Computed values

[SevenNet-l3i5 (machine-learned potential)] Pb2ZrSnO6 [P4/mmm] (remark: without LO-TO splitting): highest optical phonon frequency at Γ = 712 cm-1
[PET-OMAD-S (machine-learned potential)] GaS, nanosheet (remark: without LO-TO splitting): highest optical phonon frequency at Γ = 356 cm-1
[DFT (PBEsol)] Mg3SeTe2 [Imm2], +1.5% biaxial strain in the (010) plane (remark: without LO-TO splitting): highest optical phonon frequency at Γ = 276 cm-1
[PET-MAD-S 1.6 (machine-learned potential)] NaInClI [P4/mmm, #123] (remark: without LO-TO splitting): highest optical phonon frequency at Γ = 173 cm-1
[DFT (PBEsol)] K3TaO8 [I-42m], +1.5% biaxial strain in the (001) plane (remark: without LO-TO splitting): highest optical phonon frequency at Γ = 899 cm-1; vs expt.: unstrained K3TaO8 (I-42m): highest zone-centre phonon = 833 cm⁻¹ (powder, room-temperature Raman)
[DFT (PBEsol)] Pb2HfZrO6 [P4/mmm, #123], under 3 GPa pressure (remark: without LO-TO splitting): highest optical phonon frequency at Γ = 787 cm-1
[MACE-MPA-0 (machine-learned potential)] B1 CrN (remark: not the ground state; without LO-TO splitting): highest optical phonon frequency at Γ = 223 cm-1; vs expt.: CrN (Fm-3m): highest zone-centre phonon = 403 cm⁻¹ (film, 300 K, far-infrared ellipsometry)
[EAM (force field)] NiAl2 [P-3m1, #164] (remark: without LO-TO splitting): highest optical phonon frequency at Γ = 328 cm-1